Simulation summary

[PET-OMAD-S (machine-learned potential)] V5Mo3 (space group P4/mmm): enthalpy of formation = -0.1 eV/atom
[PBEsol] Ga6AsBi5 (space group C222, No. 21): enthalpy of formation = 0.0 eV/atom
[PBEsol] Ba4CuAuBi2 (space group P4/mmm): enthalpy of formation = -0.7 eV/atom
[PBEsol] Cs2Rb2TeSe (space group Aem2, No. 39) (remark: doubtful: it relaxed to a cell whose proportions differ from the given one's by over 8%): enthalpy of formation = -1.0 eV/atom
[PBEsol] RhCo3Ni2 (space group Amm2): enthalpy of formation = 0.0 eV/atom
[LDA] Mg2GaN (space group R-3m, No. 166): enthalpy of formation = -0.7 eV/atom
[r²SCAN+D3(BJ)] Li2TeCl6 (space group P-31m, No. 162), ordering with P-31m symmetry, 33% of pairs unlike: enthalpy of formation = -1.0 eV/atom
[r²SCAN] AgInTe2 (space group Amm2): enthalpy of formation = -0.3 eV/atom [experiment: AgInTe2 (I-42d): formation enthalpy -115.1 kJ/mol (powder, 298 K, solid-state EMF at 420-489 K)]